Computed values

r²SCAN run on MnMgLiH6 (#119) finished: largest atomic moment = 1.46 μB, magnetisation = 0.00 T, lead of parallel spins over the best other order = -10 meV per magnetic atom
a learned potential, at 300 K with vibrations, on a structure that the potential relaxed and DFT didn't run on Rb4I3Br (Pm-3m) finished: volume at 300 K with vibrations by a learned potential = 47.66 Å³ per atom
HSE06 run on Au3TlS2 (#166) finished: calculated least direct gap = 1.94 eV
r2SCAN+U run on FeCuLa2O6 (#148) finished: energy above competing phases = -6 meV/atom
r2SCAN+rVV10 run on wurtz-stannite MnCu2SiS4 finished: largest atomic moment = 4.15 μB, magnetisation = 0.00 T, lead of parallel spins over the best other order = -1 meV per magnetic atom; vs observed: ordered moment = 4.1 μB (for Mn, give or take 0.1, at 2 K, by neutron diffraction, on a powder)
r²SCAN run on VSiP (P4/nmm) finished: volume = 13.2 Å³ per atom
r²SCAN run on InAsF6 (R-3) finished: formation energy = -2.26 eV per atom
r2SCAN+rVV10 fit to orders, mean field run on NiMg3S4 (#221), transition: Néel finished: mean-field Néel temperature by the fit to orders = 981 K
r²SCAN run on SnScCuSe3 (#63) finished: volume = 21.9 Å³ per atom
HSE06 run on Ba(OH)F·2H2O (#129) finished: calculated band gap = 6.54 eV
PBE run on HoCo2B2 (I4/mmm) finished: shear modulus = 111 GPa, Young's modulus = 265 GPa
PBE run on KNa2Cu3As2 (R-3m) finished: formation energy = -0.33 eV per atom
PBE run on Mg8Gd (#164) finished: largest atomic moment = 7.15 μB, magnetisation = 0.00 T, size of the spin polarisation at Fermi level = 0.0 %, lead of parallel spins over the best other order = -10.9 meV per magnetic atom
r²SCAN run on Li2CrH4 (Imma) finished: magnetic moment = 0.47 μB per atom
r²SCAN run on Th2CuSmN4 (#164) (remark: 4f moments left out) finished: magnetic moment = 0.00 μB per atom
HSE06 run on GaGeTe (#164) finished: calculated band gap = 0.89 eV